Simulation summary

FeSi-type CrSi, point defect Hᵢ×, 32-atom supercell, Si-rich conditions by DFT-PBE (remark: doubtful: it includes the strain energy of another functional's geometry) => defect formation energy 0.12 eV
InGaN₂ in P3m1, No. 156 by GW (G₀W₀@PBE) => computed energy band gap 0.65 eV [observed: In0.5Ga0.5N (alloy, wurtzite, P63mc): band gap 1.75 eV (film, 295 K, optical absorption)]
TaNbN₂ in P-6m2, No. 187, point defect V_Nb×, supercell size: 36 atoms, reference: pure elements by DFT-PBEsol => defect formation energy 3.83 eV
Nb2CN in R-3m, (11-20) surface, 4.7 Å film by DFT-PBE => D(E) averaged from about 0.2 eV below to about 0.2 eV above EF 0.602 states/eV per atom
W3MoSi8 in P2/m, neutral W vacancy (site 2 of 2), 24-atom cell, from the pure elements by DFT (LDA) (remark: doubtful: it includes the strain energy of another functional's geometry) => defect formation energy 3.46 eV
ScZnInO₄ in R3m, No. 160, (11-20) facet, 5.1 Å thick film by SevenNet-0 (machine-learned potential) => specific surface energy 1.02 J/m²
InLiO in P4/mmm, No. 123, point defect Zn_In, at a (001) biaxial strain of -1.5% (ordered structure's axes), site fraction 1/8 by PET-OMAD-S (machine-learned potential) => substitution energy E_sub -0.11 eV
TiTaSi₂ in Immm, No. 71, (100) facet, 3.6 Å thick film by DFT (LDA) (remark: doubtful) => D(E) averaged from about 0.2 eV below to about 0.2 eV above EF 1.004 states/eV per atom
Al₃As₂Sb in Imm2, No. 44 by DFT-PBE => lattice parameter a 4.168 Å, lattice constant b 12.50 Å, c-axis lattice parameter 5.893 Å, ρ 3.812 g/cm^3, average nearest-neighbor distance ⟨dNN⟩ 2.515 Å, average distance between Al and its 4 nearest neighbours 2.555 Å
SnSi in Cmc21 by DFT-r2SCAN => highest Γ-point phonon frequency of the simulation cell 348.8 cm-1
hexagonal close-packed Re, point defect W_Re, 1-in-36 replacement by DFT-r2SCAN (remark: doubtful: it includes the strain energy of another functional's geometry) => substitution energy E_sub 0.61 eV
WC-type VN, (11-20) facet, 4.1 Å thick film by DFT-PBE => work function 4.00 eV [observed: VN (Fm-3m): work function 3.56 eV]
HfSiO4 in F-43m by DFT (LDA) => computed smallest direct gap 4.695 eV
Ba₃N in P-31m, No. 162, point defect Bᵢ×, supercell size: 24 atoms by DFT-r2SCAN => maximum host-atom displacement Δr_max 1.148 Å
orthorhombic PtGe, (100) facet, 8.6 Å thick film by DFT-PBEsol => average nearest-neighbor distance ⟨dNN⟩ 2.476 Å, vertical distance between the film's topmost and bottommost nuclei 7.686 Å, separation of the closest pair of atoms 2.442 Å
Fe3Ni2, (001) film, about 13 Å thick ({100} on the underlying tetragonal axes), with Co for the outermost Ni by DFT-PBEsol => D(E) averaged from about 0.2 eV below to about 0.2 eV above EF 1.073 states/eV per atom, DOS spin polarization near EF -49.82 %, largest on-site spin moment 2.541 Bohr magnetons